When GaBSb2 [P3m1] is calculated with DFT-PBEsol, the density is 5.882 g/cm³, the nearest-neighbor distance averaged over all atoms is 2.380 angstrom, the lattice parameter a is 3.970 angstrom, the lattice parameter c is 6.702 angstrom and the mean distance d_avg of the 4 nearest atoms from the B site is 2.368 angstrom.
When cubic CdIn2S4 is calculated with DFT-PBEsol, the density is 4.892 g/cm³, the nearest-neighbor distance averaged over all atoms is 2.550 angstrom, the lattice parameter a is 10.85 angstrom and the mean distance d_avg of the 4 nearest atoms from the Cd site is 2.523 angstrom. When it is measured, the density is 4.85 g/cm³ (cadmoindite) and a = 10.797 Å.
We ran DFT-PBE on ordered MgS0.6Se0.2Te0.2 [Imm2] and found that its density is 2.731 g/cm³, its nearest-neighbor distance averaged over all atoms is 2.527 angstrom, its lattice parameter a is 4.198 angstrom, its lattice constant b is 4.198 angstrom, its lattice parameter c is 29.29 angstrom and its mean distance d_avg of the 4 nearest atoms from the Mg site is 2.563 angstrom.
When gamma-ClCu (started as R3m) is calculated with DFT-PBEsol, the density is 4.428 g/cm³, the nearest-neighbor distance averaged over all atoms is 2.293 angstrom, the lattice parameter a is 5.296 angstrom and the minimum nearest-neighbour distance for Cu is 2.293 angstrom. When it is measured, the density is 4.136 g/cm³ (nantokite, 298 K) and a = 5.4 Å (sphalerite).
We ran DFT-PBEsol on NbV [P21/m] and found that its density is 7.799 g/cm³, its nearest-neighbor distance averaged over all atoms is 2.607 angstrom, its lattice parameter a is 2.748 angstrom, its lattice constant b is 4.390 angstrom, its lattice parameter c is 5.164 angstrom and its β (conventional cell) is 100.4 deg.
We ran DFT-PBEsol on KVOTe [Pmm2] and found that its density is 3.830 g/cm³, its nearest-neighbor distance averaged over all atoms is 2.285 angstrom, its lattice parameter a is 3.364 angstrom, its lattice constant b is 4.896 angstrom, its lattice parameter c is 6.151 angstrom and its mean distance d_avg of the 2 nearest atoms from the Te site is 2.697 angstrom.
When O4TaY [P-4m2] is calculated with DFT-PBE, the density is 7.910 g/cm³, the nearest-neighbor distance averaged over all atoms is 2.105 angstrom, the lattice parameter a is 3.592 angstrom, the lattice parameter c is 5.433 angstrom and the mean distance d_avg of the 4 nearest atoms from the Y site is 2.183 angstrom. Measurements on O4TaY (phase not stated) find a density of 7.5 g/cm³ (Nb-activated phosphor).
When IrNi2PdSi4 [Pm] is calculated with DFT-PBE, the density is 8.034 g/cm³, the nearest-neighbor distance averaged over all atoms is 2.363 angstrom, the lattice parameter a is 5.371 angstrom, the lattice constant b is 3.431 angstrom, the lattice parameter c is 5.926 angstrom and the β (conventional cell) is 90.33 deg.